{"formula": "L12 Pd3Sn", "sg": "Pm-3m", "case": "(111) surface, 9.2 Å film", "xc": "DFT-r2SCAN", "surface energy [J/m2]": 1.28}
{"formula": "ordered Hf0.5Zr0.5O2(010)", "sg": "Cmmm", "case": "slab thickness = 10.4 Å", "xc": "WC", "electron affinity [eV]": 4.05}
{"formula": "TiSn2Se6", "sg": "P-3m1", "case": "Bi-for-Sn substitution, substitution level 1/8", "xc": "PBE+D3(BJ)", "remark": "doubtful", "net spin moment of the cell [μB]": 0.417, "largest spin moment on one atom [μB]": 0.017}
{"formula": "MnNiAlSi(110)", "sg": "F-43m", "case": "slab thickness = 4.0 Å", "xc": "DFT-r2SCAN", "largest spin moment on one atom [μB]": 3.469}
{"formula": "MgGa2SnN4", "sg": "Pm", "xc": "PBE+D3", "remark": "doubtful: the cell isn't fully relaxed", "formation energy [eV/atom]": -0.41}
{"formula": "galena (lead sulphide)", "xc": "DFT-r2SCAN", "volume [Å³/atom]": 26.5, "experiment": "volume 25.91 Å³/atom (150 K, diffraction)"}
{"formula": "TaFe", "sg": "Pm-3m", "xc": "r2SCAN+rVV10", "density of states within about 0.4 eV of the Fermi level [states/eV per atom]": 0.696, "spin polarisation near the Fermi level [%]": 51.57, "largest spin moment on one atom [μB]": 1.584}
{"formula": "ordered In0.75Ga0.25Se", "sg": "I422", "xc": "DFT (LDA)", "remark": "doubtful: it includes the strain energy of another functional's geometry", "energy of mixing from InSe and GaSe in the I4/mcm structure [meV/atom]": 35.86}
{"formula": "TiSn3O8", "sg": "R-3", "xc": "DFT-PBE", "volume [Å³/atom]": 11.1}
{"formula": "Si6As5P", "case": "sheet", "xc": "DFT (LDA)", "remark": "doubtful", "electron affinity [eV]": 4.20}
{"formula": "Ag9InSnSb", "sg": "P4mm", "case": "neutral Ag vacancy (next to 8 Ag and 4 Sb), 24-atom host supercell, chemical potentials taken from the elemental phases", "xc": "DFT (LDA)", "remark": "doubtful: it includes the strain energy of another functional's geometry", "formation energy [eV]": 0.90}
{"formula": "Ag3Al4", "sg": "I4/mmm", "case": "Cd-for-Al substitution (next to 4 Ag and 8 Al), substitution level 1/20", "xc": "DFT-PBEsol", "density of states within about 0.4 eV of the Fermi level [states/eV per atom]": 0.308}